Calculated properties

| Crystal | Symmetry | System | Method | Result | measured |
|---|---|---|---|---|---|
| tetragonal HgAgCuSiS4 | No. 82 | - | r2SCAN | calculated E_g^dir 0.611 eV | - |
| monoclinic C6H4Br2S | No. 14 | at 1 GPa | RS-DDH | calculated E_g^dir 4.315 eV | - |
| monoclinic TlAsP2Se6 | No. 4 | lattice parameters set to TlAsP2S6 values | MN15 | calculated E_g^dir 2.850 eV | - |
| 1T-HfSe2 | - | - | HSE06 | calculated E_g^dir 2.243 eV | smallest direct gap = 2.02 eV (1T, reflectivity) |
| triclinic C4H12F4O2Se2Pb2 | No. 2 | at 4.5 GPa | HSE06 | calculated E_g^dir 5.176 eV; harmonic average of the effective mass of holes over crystal directions 3.422 m0 | - |
| triclinic GaYI2Cl2 | No. 2 | +2% isotropic strain within the (001) plane | DD-r²SCANH | calculated E_g^dir 3.554 eV | - |
| trigonal GeBi2Sb2Te7 | No. 164 | - | HSE06@PBE | calculated E_g^dir 0.524 eV | - |
| cubic BaCsP | No. 216 | - | PBEsol | calculated E_g^dir 0.970 eV | - |
| Na2AlF5 | Immm | - | HSE06 | calculated E_g^dir 8.824 eV | - |
| MgIn2O4 | Cmce | - | DD-RSH-CAM | calculated E_g^dir 3.060 eV | - |
| triclinic C6H12Se2 | No. 2 | - | rVV10 | calculated E_g^dir 1.733 eV | - |
| cubic HfAg2SeO6 | No. 225 | - | GW (G0W0 from HSE06) | calculated E_g^dir 3.957 eV | - |